DFT results

compound & symmetry & system & theory & result & measured \\
\hline
α-PbO2-type SnO$_2$(001) & Pbcn & 7.9 Å thick & GGA-PBEsol & electron affinity (EA) 6.62 eV & SnO2 (P42/mnm): electron affinity = 4.8 eV \\
TaSiC2 & R3m & neutral C-on-Si antisite, 28-atom cell, from the pure elements & PET-MAD-S 1.6 (machine-learned potential) & E$_{form}$ 4.77 eV & - \\
cesium iodide CsI$_3$ & Pnma & (001) surface, 10.1 Å thick & HSE06@PBE & computed minimum vertical band gap 2.775 eV & bulk CsI3 (Pnma): band gap = 1.79 eV (single crystal) \\
indium scandium oxide InScO$_3$ & P3m1 & (11$\bar{2}$0) surface, 11.8 Å thick & GGA-PBEsol & specific surface energy 1.32 J/m² & - \\